DFT results

ScPb2TaO6 (I4/m) was studied in hybrid DFT (HSE06), where its atomic volume equals 13 Å³/atom.

Nb3WMo4 (P4/mmm) was studied in DFT (r2SCAN), where its atomic volume equals 16 Å³/atom.

LaSiO (C2/m) was studied in SevenNet-0 (machine-learned potential), where its atomic volume equals 20 Å³/atom.

MnCo2Al5 (I4/mmm) was studied in MACE-MPA-0 (machine-learned potential), where its atomic volume equals 13 Å³/atom.

CO2 (Cmce) was studied in r2SCAN+rVV10, where its atomic volume equals 13 Å³/atom. As measured, CO2 (Pa-3) has a volume of 14.82 Å³/atom (150 K, diffraction).

Within DFT (r2SCAN), ZnIrF6 (R-3) is found to have an atomic volume of 12 Å³/atom.

Within r2SCAN+D3(BJ), C6Cl2Sb2S4 (P21/c) is found to have an atomic volume of 23 Å³/atom.

Within PET-OMat-S (machine-learned potential), Zn2Cd2S2SeTe (Fmm2) is found to have an atomic volume of 26 Å³/atom.

Hf2Ti2SnS10 (C2/m) (pressure: 4 GPa) was studied in rev-vdW-DF2, where its atomic volume equals 19 Å³/atom.

TiNbMo5 (Fmm2) (under uniaxial strain of -0.5% in the [010] direction) was studied in DFT (r2SCAN), where its atomic volume equals 16 Å³/atom.

FeWO4Cl (Pmmn) (ferromagnetic alignment) was studied in DFT-LDA, where its atomic volume equals 16 Å³/atom.

CdTiO3 (cadmium metatitanate) (Pna21) was studied in DFT (PBEsol), where its atomic volume equals 11 Å³/atom. As measured, it has a volume of 11.03 Å³/atom (diffraction).

Within PET-MAD-S 1.6 (machine-learned potential), Ga6P2AsSb3 (P3m1) (-1% isotropic strain within the (0001) plane) is found to have an atomic volume of 24 Å³/atom.

CrPd5Cu2 (I4/mmm) was studied in DFT (r2SCAN) (remark: not the ground state), where its atomic volume equals 14 Å³/atom.

Within SOGGA11, BaZnPb2 (I4/mmm) (under uniaxial strain of +1% in the [110] direction) is found to have an atomic volume of 31 Å³/atom.

Within PET-MAD-S 1.6 (machine-learned potential), KNaPo (P4/nmm) is found to have an atomic volume of 37 Å³/atom.

Within DFT (PBEsol), AgPtCuAl5 (P4mm) is found to have an atomic volume of 15 Å³/atom.

Within DFT (PBEsol), AgZnCdTlS4 (C2) is found to have an atomic volume of 23 Å³/atom.

Within PET-OMat-S (machine-learned potential), La12CoAuIn4 (P-62m) is found to have an atomic volume of 32 Å³/atom.

C2H2N4O12 (P21/c) (-1.2% biaxial strain in the (010) plane) was studied in rVV10, where its atomic volume equals 11 Å³/atom. When unstrained C2H2N4O12 (P21/c) is measured, the volume is 11.43 Å³/atom (173 K, diffraction).

Within GAM, Y2FeC (Immm) (spins ferromagnetic) (remark: doubtful) is found to have an atomic volume of 21 Å³/atom.

C5H4O3 (P21/c) was studied in HSE06+D3, where its atomic volume equals 10 Å³/atom. When C5H4O3 (P21/c) is measured, the volume is 9.97 Å³/atom (120 K, diffraction).

Zr2NbRh2 (Immm) was studied in hybrid DFT (HSE06), where its atomic volume equals 19 Å³/atom.

Hg4ZnSeTe4 (R3m) was studied in SevenNet-l3i5 (machine-learned potential), where its atomic volume equals 34 Å³/atom.